DFT results

LiCdSb [F-43m]
functional: vdW-DF3-opt2
ΔHf: -0.4 eV per atom

L10 FePt [P4/mmm]
functional: AM05
total magnetic moment per atom: 1.6 Bohr magnetons per atom
expt.: net moment = 1.7 μB/atom

GeS2 [I-42d], uniaxially strained by +2.4% along [110], zero transverse strain
functional: HSE
calculated band gap Eg: 3.9 eV
expt.: unstrained GeS2 (amorphous): optical gap = 3.2 eV (298 K, approximate)

BeZnSe2 [P-4m2], -1% [001] uniaxial strain
functional: CHGNet 0.3.0 (machine-learned potential)
atomic volume: 20 Å³ per atom

LiGaSe2 [P-4m2]
functional: GGA-PBEsol
lowest optical phonon frequency at Γ (imaginary shown as negative): 72.25 cm-1

Ca2ScNbO6 [R-3]
functional: SevenNet-l3i5 (machine-learned potential)
remark: doubtful: the cell is unstable against strain in DFT
compression modulus: 145 GPa

GeSi2 [I41/amd], P = 1 GPa
functional: GGA-PBEsol
calculated band gap Eg: 0.3 eV

CdZn2S3 [P3m1]
functional: Stillinger-Weber (force field)
atomic volume: 21 Å³ per atom

Rb2AuBr3Cl [Amm2]
functional: N12
D(E) averaged from about 0.4 eV below to about 0.4 eV above EF: 0.347 states/eV per atom

H2GaBr5 [P1]
functional: optB88-vdW
hole effective mass mh* harmonically averaged over directions: 1.277 m_0

Pb3Se2Te [P21/m]
functional: GGA-PBEsol
ΔHf: -0.5 eV per atom

CoZn5 [R32]
functional: SevenNet-l3i5 (machine-learned potential)
ΔHf: -0.1 eV per atom

GeZr2O6 [Cm]
functional: r²SCAN
average Ge-site bond length (6 nearest neighbors): 1.951 Å

YInV2O8 [I-4]
functional: GGA-PBEsol
remark: without LO-TO splitting
highest Γ-point phonon frequency: 820 cm-1

RuPtGa2 [P4/mmm]
functional: PET-OMat-S (machine-learned potential)
compression modulus: 182 GPa

Ta3Mo [Immm]
functional: OFR2
D(E) averaged from about 0.2 eV below to about 0.2 eV above EF: 0.933 states/eV per atom
mean magnitude of the group velocity on the Fermi surface: 4.712 10⁵ m/s

GaAlAsSb [P3m1]
functional: SCAN
remark: doubtful: it includes the strain energy of another functional's geometry
ΔHf: -0.3 eV per atom

Al2InGa2As5 [Cm], (010) in-plane biaxial strain of +2.4%
functional: DD-PBE0
calculated band gap Eg: 0.8 eV

TiPdNiAl [F-43m]
functional: GGA-PBEsol
C44: 78.00 GPa
direction-averaged ωp: 4.058 eV
ρ0λ averaged over transport directions: 9.805 10⁻¹⁶ Ω m²
Poisson's ratio (Hill): 0.381
longitudinal acoustic velocity (polycrystalline average): 5.699 km/s
speed of sound (shear waves, polycrystal): 2.500 km/s

MgZrPtAg [F-43m]
functional: PET-OMAD-S (machine-learned potential)
ΔHf: -0.6 eV per atom

ordered Mg0.5Zn0.5O [Pmmn], (100) in-plane biaxial strain of +2%
functional: PET-MAD-S 1.6 (machine-learned potential)
atomic volume: 10 Å³ per atom

InZrCu4 [F-43m]
functional: PET-OMat-S (machine-learned potential)
G_VRH: 32.67 GPa
Hill-averaged Young's modulus: 89.91 GPa
C11: 142.0 GPa
C12: 110.1 GPa
C44: 52.59 GPa
Poisson's ratio (Hill): 0.376

Au2InSnSb2 [R3m]
functional: PET-OMat-S (machine-learned potential)
lowest optical phonon frequency at Γ (imaginary shown as negative): 23.01 cm-1

ZrTe [P-6m2], (10-10) in-plane biaxial strain of +2.4%
functional: r²SCAN
D(E) averaged from about 0.2 eV below to about 0.2 eV above EF: 0.129 states/eV per atom
strain energy Es: 14.99 meV atom⁻¹
average in-plane stress (σxx + σyy)/2 (tensile > 0): 4.144 GPa